Simulation summary

1. vanadium rhenium iron antimonide (V$_{10}$Re$_{3}$Fe$_{3}$Sb$_{2}$) [No. 139]: DFT-r2SCAN density ρ 9.17 g/cm3, decomposition energy (negative if stable) 74 meV atom⁻¹, cohesion energy 5.14 eV per atom, electronic DOS g(E$_{F}$) 0.56 per eV per atom
2. BiSbO$_{3}$ [No. 4]: DFT-r2SCAN density ρ 7.13 g/cm3, cohesion energy 4.02 eV per atom
3. strontium copper platinum oxide (Sr$_{7}$Cu$_{24}$PtO$_{32}$) [No. 35]: r²SCAN+U shear modulus 43 GPa, Young's modulus E 112 GPa
4. SrSi$_{6}$N$_{8}$ [No. 44]: DFT-r2SCAN average volume per atom 11.7 Å3/atom; vs experiment: volume 11.64 Å³/atom (diffraction)
5. tetragonal Nb$_{5}$Ge$_{3}$: DFT-r2SCAN shear modulus 114 GPa, Young's modulus E 287 GPa
6. LiNiAlO4 [P4122], Co on Ni's site: the study of a defect (r²SCAN, against HSE06's band edges) energy of formation of the defect with the Fermi energy at the gap centre, in the growth limit that favours it 0.62 eV
7. calcium aluminum telluride (CaAl$_{2}$Te$_{4}$) [No. 97]: r²SCAN+rVV10 magnetic moment per atom 0.00 Bohr magnetons per atom
8. manganese gallium carbide (Mn$_{2}$Ga$_{2}$C) [No. 194]: DFT-r2SCAN (remark: the magnetic order is undecided) maximum on-site magnetic moment 2.35 μB, net magnetization 0.85 T, Fermi-level spin polarization magnitude 20 %, FM stabilisation energy against the most favourable competing order 2 meV per magnetic atom
9. strontium lanthanum oxide (Sr$_{3}$LaO$_{4}$) [No. 123]: r²SCAN+rVV10 shear modulus 63 GPa, Young's modulus E 157 GPa
10. scandium hafnium oxide (Sc$_{4}$Hf$_{3}$O$_{12}$) [No. 2]: DFT-r2SCAN average volume per atom 11.6 Å3/atom
11. intermetallic Li$_{2}$YPt$_{3}$ [No. 191], neutral $\mathrm{V_{Pt}}$ center, platinum chemical potential at its upper limit: DFT-r2SCAN ΔE$_{f}$ 2.16 eV
12. Cu$_{2}$Pt$_{2}$Ru$_{3}$IrO$_{16}$ [No. 44]: DFT-r2SCAN average volume per atom 10.4 Å3/atom